Computed values

Crystal & Symmetry & experiment & Theory & Result \\
\hline
HgTaNbO6 & Pc & - & HSE & formation energy -2.25 eV per atom \\
Nb3Ir & Pm-3n & volume = 16.92 Å³/atom (diffraction) & r²SCAN & atomic volume 17.1 Å³ per atom \\
Ba2MgSb2 & Ibam & - & GGA-PBE & formation energy -0.97 eV per atom \\